Calculated properties

crystal & space group & experiment & method & remark & ΔH$_f$ [eV atom⁻¹] \\
\hline
As$_2$Nb & No. 139 & - & PBEsol & - & -0.47 \\
AgCu$_2$Sn & No. 160 & - & r2SCAN+D3(BJ) & doubtful: it includes the strain energy of another functional's geometry & 0.11 \\
Cl$_6$HgK$_2$Sn & No. 123 & - & PBE+SOC & doubtful: it includes the strain energy of another functional's geometry & -1.39 \\
NbW & No. 65 & - & r2SCAN & - & -0.04 \\
Pb2MnHgO4 & P4/mmm & - & RPBE & doubtful: it includes the strain energy of another functional's geometry & -1.06 \\
L11 CoPt & - & CoPt (P4/mmm): formation enthalpy -25 kJ/mol (thermochemical compilation) & PBEsol & not the ground state & 0.03 \\
Y2HgZrO6 & P21/c & - & PBE & - & -2.80 \\
Ag$_3$Br$_4$Li & No. 12 & - & PBE & - & -0.68 \\